Computed values

* CoPdNi2Si2Ge2 in Pm: PET-OMat-S (machine-learned potential) bulk modulus 148 GPa
* fluorite-type CuAl2: DFT-PBE bulk modulus 95 GPa [expt.: CuAl2 (I4/mcm): bulk modulus = 117 GPa (powder, equation of state fit)]
* RuCo2NiSi8 in Cmmm: GFN1-xTB (tight binding) (remark: doubtful: it relaxed to a cell whose proportions differ from the given one's by over 8%) bulk modulus 131 GPa
* ordered Cd0.4Zn0.6Se0.4Te0.6 in R3m: DFT-PBE bulk modulus 43 GPa